Computed values

* C2H8N2S2Zn2 [Pbca]: r²SCAN+rVV10 mean atomic volume 10.4 Å^3/atom [experiment: volume = 10.70 Å³/atom (295 K, diffraction)]
* tetragonal Pd6AlGe [P4/mmm]: r²SCAN mean atomic volume 14.6 Å^3/atom